Sr2MnGe2OS6 (P-421m), spins alternating (100) planes
functional: DFT-PBEsol
average volume per atom: 22.7 Å³ per atom
measured: Sr2MnGe2OS6 (P-421m): volume 23.42 Å³/atom (293 K, diffraction)

cubic CoGeMnRh (F-43m, No. 216), uniaxial strain ε = +1% along [111]
functional: DFT-HSE06
net magnetization: 1.29 Bohr magnetons per atom
measured: CoGeMnRh (LiMgPdSn-type (Y-type) cubic Heusler, F-43m): saturation moment per atom 1.225 μB (5 K, vibrating sample magnetometry up to 50 kOe)

monoclinic IrSi (P21/c, No. 14), +2.4% biaxial strain parallel to (001), zero out-of-plane strain
functional: r2SCAN+SOC
density of states N(E) averaged over approximately EF ± 0.2 eV: 0.096 states/eV per atom

triclinic C40H60N2O6 (P-1, No. 2), pressure: 1 GPa
functional: rVV10
remark: without LO-TO splitting
highest optical phonon frequency at Γ: 3162 1/cm

kyanite (Al2SiO5) (P-1), -1.2% biaxial strain in the (100) plane
functional: DFT-PBEsol
calculated lowest direct band-gap energy E_dir: 5.818 eV
measured: unstrained Al2SiO5 (kyanite, P-1): band gap 9.4 eV (300 K, normal-incidence specular reflectance)

triclinic C20H14N2 (P-1, No. 2), pressure: 1 GPa
functional: DFT (LDA)
electron effective mass m*: 2.98 m₀

monoclinic Au4Se5Si2Te (Cm, No. 8)
functional: DFT-PBEsol
remark: without LO-TO splitting
highest optical phonon frequency at Γ: 416 1/cm

IrPtRh4Ni2Al8 (Imm2), -1.5% uniaxial strain along [001]
functional: BLYP
density of states N(E) averaged over approximately EF ± 0.4 eV: 0.469 states/eV per atom

tetragonal Ga5N4P (I-4m2, No. 119)
functional: DFT-r2SCAN
density of states N(E) averaged over approximately EF ± 0.2 eV: 0.035 states/eV per atom

LaLiCdAs2 (P3m1), +1.5% biaxial strain in the (0001) plane, other dimensions held
functional: mTASK
hole conductivity effective mass (directional harmonic mean): 0.308 m₀

orthorhombic Bi3GaSnZn (Imm2, No. 44)
functional: BEEF-vdW
average volume per atom: 36.6 Å³ per atom

tetragonal AgAsMnTe4Zn (I-4, No. 82), at the lattice parameters of AgLiMnAsTe4
functional: AM05
net magnetization: 0.63 Bohr magnetons per atom

trigonal Al2NbNi2Rh3 (P3m1, No. 156), at the lattice parameters of NbNi2Cu3Al2
functional: MS-B86bl
density of states N(E) averaged over approximately EF ± 0.2 eV: 0.665 states/eV per atom

VRuCoNi (Pmmm)
functional: DFT-PBEsol
formation energy from the elements: -0.18 eV per atom

tetragonal FeO4 (I-42m, No. 121), at the lattice parameters of RuO4
functional: MS-B86bl
calculated bandgap energy: 1.20 eV

hexagonal Ba3GaIn2Mg3 (P-62m, No. 189), +3% (11-20) biaxial strain
functional: DFT-HSE06
remark: doubtful
strain energy: 7.539 meV/atom

tetragonal AgHfNb (I4mm, No. 107)
functional: MACE-MPA-0 (machine-learned potential)
Hill shear modulus: 24.83 GPa
Young's modulus (Voigt–Reuss–Hill average): 69.74 GPa
elastic tensor component C11: 184.2 GPa
elastic tensor component C12: 77.22 GPa
elastic tensor component C13: 100.9 GPa
elastic tensor component C33: 164.7 GPa

tetragonal CuN3 (I41/amd, No. 141), pressure: 8 GPa
functional: r2SCAN+rVV10
lattice parameter a: 7.213 Å
unit-cell parameter c: 5.964 Å
density: 4.519 g/cc
mean NN distance: 1.381 Å
shortest Cu–neighbor distance in the first coordination shell: 1.968 Å
largest Cu–ligand distance in the first coordination shell: 1.968 Å
measured: CuN3 (I41/a) at ambient pressure: density 3.26 g/cm³ (293 K)

monoclinic AuLaSe2 (Pc, No. 7)
functional: MS2
remark: doubtful: it includes the strain energy of another functional's geometry
formation energy from the elements: -1.21 eV per atom

Sc8BiSbTe6 (Fmm2), +2% uniaxial strain along [010], other dimensions held
functional: DFT-HSE06
density of states N(E) averaged over approximately EF ± 0.4 eV: 0.469 states/eV per atom

trigonal F6In2Ti (P-3m1, No. 164), uniaxial strain ε = +2.4% along [1-100]
functional: DFT-HSE06
average volume per atom: 16.9 Å³ per atom

monoclinic BrPtSe (C2/m, No. 12)
functional: DFT-PBEsol
remark: doubtful: it includes the strain energy of another functional's geometry
formation energy from the elements: -0.32 eV per atom

orthorhombic CdPb2S3 (Amm2, No. 38)
functional: SevenNet-0 (machine-learned potential)
average volume per atom: 26.1 Å³ per atom

tetragonal Hf3O10Sr4 (I4/mmm, No. 139), pressure: 5 GPa
functional: TASK
electron effective mass m*: 0.51 m₀